With SevenNet-l3i5 (machine-learned potential), we obtain for intermetallic VFe2Zn3 [P4/mmm, No. 123] a volume per atom of 13.0 Å^3/atom.
With DFT-PBEsol, we obtain for Ge substituting for In (site 1 of 2) in Sc2In3AlN6 [P2/m] (1 in 6) a ΔE_sub of 0.59 eV.
With DFT (LDA), we obtain for SrGeSe3 [C2/m, No. 12] a calculated largest energy gap near the Fermi level of 0.896 eV and a calculated HOMO-LUMO energy gap ΔEHL of 0.896 eV.
With DFT-PBEsol, we obtain for the (100) surface of TiNi3Al4 [I4/mmm] (3.9 Å film) a work function Φ of 4.26 eV.
Calculations on neutral V_In (8-fold site) in intermetallic Y3ScIn4 [P4/mmm, No. 123] (32-atom supercell, referenced to the pure elements) with r2SCAN+SOC (remark: doubtful: it includes the strain energy of another functional's geometry) yield an E_form of 1.40 eV.
With evGW0@r2SCAN, we obtain for Zn4Cd2STeSe4 [Cm, No. 8] a calculated E_gap of 1.92 eV.
Calculations on Se_Te (6-fold site) in hexagonal Sb2Te [P-3m1, No. 164] (1 out of 12) with HSEsol (remark: doubtful) yield a D(E) averaged from about 0.4 eV below to about 0.4 eV above EF of 0.096 states/eV per atom.
Calculations on Se_Sb in Pb2K2AsSb [P3m1, No. 156] (1 out of 4) with DFT-r2SCAN (remark: doubtful) yield a ΔE_sub of -0.60 eV.
Calculations on CoNi [R-3m] with DFT-HSE06 (remark: doubtful: the run may have ended in a false, metastable or unconverged electronic or spin state) yield a magnetic moment per atom of 1.40 μB/atom. In the lab, CoNi (Fm-3m) shows a saturation moment per atom of 1.2 μB (extrapolated to 0 K and infinite field, magnetic induction).
Calculations on the hafnium antimonide HfSb [P213, No. 198] with DFT-r2SCAN yield an incompressibility of 118 GPa.
Calculations on neutral In_i in hafnium indium telluride Hf4InTe8 [R-3m, No. 166] (calculated in a cell of 26 atoms) with optB88-vdW yield a D(E) averaged from about 0.4 eV below to about 0.4 eV above EF of 0.414 states/eV per atom.
With DFT-r2SCAN, we obtain for Si_Al (next to 8 Al and 4 Mo) in intermetallic TaTiMo2Al12 [Fmmm, No. 69] (1 out of 24) a D(E) averaged from about 0.4 eV below to about 0.4 eV above EF of 0.337 states/eV per atom.
With DFT-PBEsol, we obtain for Ti5VAg8 [Cmmm] (remark: not the ground state) a magnetic moment per atom of 0.14 μB/atom.
Calculations on an ultrathin sheet of magnesium gallium sulfide Mg2Ga2S5 [P-3m1, No. 164] (number of layers: 1) with r2SCAN+D3(BJ) yield an electron effective mass of 0.21 m_e.
With DFT-r2SCAN, we obtain for Lu_Mo in gamma-molybdenum monocarbide (1 out of 18) a ΔE_sub of 2.34 eV.
With DFT-r2SCAN, we obtain for Ir4Rh4Zn4AlIn3 [P-43m] an incompressibility of 204 GPa.
Calculations on Ba4Sb3As [P1] with DFT-PBEsol yield a D(E) averaged from about 0.4 eV below to about 0.4 eV above EF of 0.322 states/eV per atom and an excess enthalpy over a mechanical mixture of C2/m BaSb and C2/m BaAs of 15.22 meV atom⁻¹.
With TM, we obtain for intermetallic MgAg5 [Amm2, No. 38] a D(E) averaged from about 0.4 eV below to about 0.4 eV above EF of 0.280 states/eV per atom.
With DFT-PBEsol, we obtain for neutral Mg_Sc (14-fold site) in intermetallic MgSc3Au2 [P4/mmm, No. 123] (calculated in a cell of 54 atoms) a D(E) averaged from about 0.4 eV below to about 0.4 eV above EF of 0.905 states/eV per atom.
Calculations on CoNi3Cu2 [P-3m1] with EAM (force field) yield a VRH shear modulus G of 74.97 GPa, an aggregate Young's modulus Y (VRH) of 193.9 GPa, a c11 of 282.5 GPa, a c12 of 106.8 GPa, a c13 of 81.92 GPa and a c33 of 299.2 GPa.
With SevenNet-0 (machine-learned potential), we obtain for the barium strontium ruthenium oxide Ba2SrRu3O9 [R-3m, No. 166] a VRH shear modulus G of 25.82 GPa, an aggregate Young's modulus Y (VRH) of 71.49 GPa, a c11 of 155.1 GPa, a c12 of 84.06 GPa, a c13 of 71.24 GPa and a c33 of 164.1 GPa.
With r2SCAN+rVV10, we obtain for Ni substituting for Se (site 2 of 3) in ZrSe3 [P21/m] (1 in 24) (remark: doubtful: a label or description may not fit the structure that was computed) a ΔE_sub of 1.15 eV.
Calculations on neutral V_O (site 2 of 4) in aluminum tantalum niobium oxide Al2TaNbO8 [C2, No. 5] (24-atom supercell, referenced to the pure elements) with DFT-HSE06 (remark: doubtful: it includes the strain energy of another functional's geometry) yield an E_form of 5.50 eV.
Calculations on neutral C_i in vanadium nickel silicide VNi2Si3 [P-4m2, No. 115] (24-atom supercell, referenced to the pure elements) with DFT-HSE06 (remark: doubtful: it includes the strain energy of another functional's geometry) yield an E_form of 1.37 eV.
With r2SCAN+rVV10, we obtain for Zr_Cu in intermetallic Cu2Al3 [P-3m1, No. 164] (1 out of 18) a D(E) averaged from about 0.4 eV below to about 0.4 eV above EF of 0.288 states/eV per atom.
With DFT-r2SCAN, we obtain for fergusonite yttrium niobate [C2/c, No. 15] an a-axis length of 7.075 Å, a cell length b of 10.98 Å and a c lattice constant of 5.090 Å. When it is measured, a = 7.645, b = 10.999, c = 5.317 Å (structure refinement by Weitzel & Schröcke, on the paper's own axes).
Calculations on a slab cut parallel to the (010) plane of intermetallic CrPt5 (t ≈ 12 Å, outermost Pt atoms replaced with Ni) with DFT (LDA) yield a D(E) averaged from about 0.2 eV below to about 0.2 eV above EF of 1.432 states/eV per atom, a spin polarisation near the Fermi level of 48.59 % and a largest atomic spin magnetic moment of 1.990 μB.
With vdW-DF-C09, we obtain for HfWRuC [P-6m2] a D(E) averaged from about 0.4 eV below to about 0.4 eV above EF of 0.542 states/eV per atom.
With optB88-vdW, we obtain for the (110) surface of LaHS2 [P21/m] (10.1 Å film) a surface energy of 0.92 J m-2.
Calculations on the yttrium gallium copper oxide YGa3Cu4O8 [C2/m, No. 12] with DFT-PBEsol yield an electron effective mass of 0.48 m_e.
Calculations on ScSe (scandium monoselenide) [P63/mmc, No. 194] with DFT-r2SCAN yield a D(E) averaged from about 0.4 eV below to about 0.4 eV above EF of 0.623 states/eV per atom.
Calculations on a slab cut parallel to the (010) plane of intermetallic MoRuNi (slab thickness of about 8 Å, indexed in the ordered cell, Ni atoms nearest the surface replaced with Ir) with DFT (LDA) yield a D(E) averaged from about 0.2 eV below to about 0.2 eV above EF of 1.095 states/eV per atom.